DFT results

As measured, PbHfO3 (perovskite, Pbam) has a band gap of 3.4 eV (optical measurement). According to PBE, lead hafnate [No. 87] has a theoretical smallest direct gap of 2.457 eV.

At the HSE06@PBE level, LaAlTa₂S₈ [No. 8] (-1% biaxial strain in the (001) plane) shows a theoretical smallest direct gap of 1.962 eV.

At the mBJ level, Cd₄HfSnO₈ [No. 10] shows a theoretical smallest direct gap of 2.667 eV.

At the PBE level, ZrGeO4 [Cmmm] (on the lattice of TiGeO4) shows a theoretical smallest direct gap of 1.730 eV.

At the GW (G₀W₀@PBEsol) level, Ge3Br2I4 [P-3m1] (+2% biaxial strain in the (0001) plane) shows a theoretical smallest direct gap of 2.188 eV.

According to r2SCAN+rVV10, Mo₄SSe₇ [No. 156] has a theoretical smallest direct gap of 1.012 eV.

According to PBE0@PBE, a 2D form of GeSb₂Se₄ has a theoretical smallest direct gap of 1.182 eV.

At the HSE06@PBE level, Ga₃LuO₆ [No. 8] shows a theoretical smallest direct gap of 4.087 eV.